We ran HSE06 on NaCuO2 (Amm2) (temperature: 300) and found that its BTE-calculated κ_latt in the direction of easiest heat flow at 300 K (DFT-HSE06) is 36.92 W/m-K, its average lattice thermal conductivity without isotope scattering at 300 K from the Boltzmann transport equation using HSE06 is 15.79 W/m-K, its Γ_4ph/Γ_total of heat-carrying modes (300 K, BTE, HSE06) is 13.9 %, its thermal-conductivity-weighted median phonon mean free path at 300 K from HSE06 BTE calculations is 15.7 nm, its lattice thermal conductivity κa at 300 K (Boltzmann transport, HSE06 hybrid functional) is 5.84 W/m-K and its lattice contribution to the thermal conductivity along b at 300 K (Boltzmann transport, HSE06 hybrid functional) is 36.92 W/m-K.
In the lab, LaMn2Ge2 (I4/mmm) shows an ordered moment of 3 μB (for Mn, 2 K, neutron diffraction) and a saturation moment per atom of 0.62 μB (single crystal, 0 K, magnetization). We ran r2SCAN on LaMn2Ge2 (I4/mmm) and found that its site magnetic moment (max.) is 3.72 Bohr magnetons, its μ0M is 0.00 T, its abs(P(EF)) is 0.00 % and its magnetic energy difference ΔE = E_other − EFM (lowest-energy other order) is -111 meV per magnetic atom.
We ran r2SCAN on rhombohedral perovskite LaGaO3 and found that its r2SCAN phonon thermal conductivity in the a direction at 300 K from Boltzmann transport theory is 3.13 W/m-K, its κ_lat,b (300 K, BTE, r2SCAN) is 3.13 W/m-K, its lattice thermal conductivity along [001] at 300 K obtained by solving the BTE with r2SCAN force constants is 4.02 W/m-K, its phonon mean-free-path at a normalised accumulated thermal conductivity of 0.5 at 300 K (Peierls–Boltzmann equation, r²SCAN) is 2.8 nm, its isotopically pure average lattice thermal conductivity at 300 K (r2SCAN, BTE) is 3.43 W/m-K and its relative weight of four-phonon processes in the scattering of heat-conducting phonons at 300 K (r2SCAN Boltzmann transport) is 17.7 %.
When Sr2BiO (P4/nmm) is calculated with r2SCAN, the site magnetic moment (max.) is 0.42 Bohr magnetons, the μ0M is 0.00 T, the abs(P(EF)) is 0.00 % and the magnetic energy difference ΔE = E_other − EFM (lowest-energy other order) is -6 meV per magnetic atom.
We ran r2SCAN on HfPd2Ag3 (P4/mmm) and found that its bulk resistivity at room temperature is 14.8 uOhm cm.
We ran Boltzmann equation in r2SCAN+rVV10 on Hg2SiTe4 (I-4) (temperature: 300) and found that its directionally averaged lattice thermal conductivity κL at 300 K from the r2SCAN phonon BTE is 1.17 W/m-K, its lattice thermal conductivity along the least conductive direction at 300 K (BTE, r2SCAN) is 0.87 W/m-K, its ratio of largest to smallest principal lattice thermal conductivity at 300 K from the phonon Boltzmann equation at the r²SCAN level is 1.52, its mean fractional phonon linewidth at T = 300 K from r²SCAN Boltzmann transport calculations is 3.19 % and its relative coherence contribution to the lattice thermal conductivity at 300 K (BTE, r2SCAN) is 4.97 %.
We ran r2SCAN+U on NbWO5 (P4/n) (remark: without LO-TO splitting) and found that its ω_max(Γ) is 937 cm^-1.
We ran r2SCAN on Pr2ZnGe4 (Pnma) and found that its atomic volume is 21.9 Å³ per atom.
We ran r2SCAN+rVV10 on BiWO4F (P21/c) and found that its formation energy per atom is -2.17 eV/atom.
When YAl7N8 (P3m1) is calculated with HSE06, the calculated E_gap is 4.54 eV.
In the lab, V6O13 (Pc) shows a volume of 11.54 Å³/atom (95 K, diffraction). We ran r2SCAN on V6O13 (Fmmm) and found that its atomic volume is 11.3 Å³ per atom.
When AlCrO2(OH)2 (Pm) is calculated with r2SCAN+U, the formation energy per atom is -2.23 eV/atom.
When Tl5VO5 (P21) is calculated with r2SCAN+rVV10, the atomic volume is 20.2 Å³ per atom.
When a (10-10) slab of MoB4 (P63/mmc) is calculated with r2SCAN, the work function is 5.28 eV.
When ScTi4B6C2 (R-3m) is calculated with r2SCAN, the modulus of rigidity is 232 GPa and the elastic modulus is 526 GPa.
When SiB4P3 (P-43m) is calculated with r2SCAN, the modulus of rigidity is 96 GPa and the elastic modulus is 240 GPa.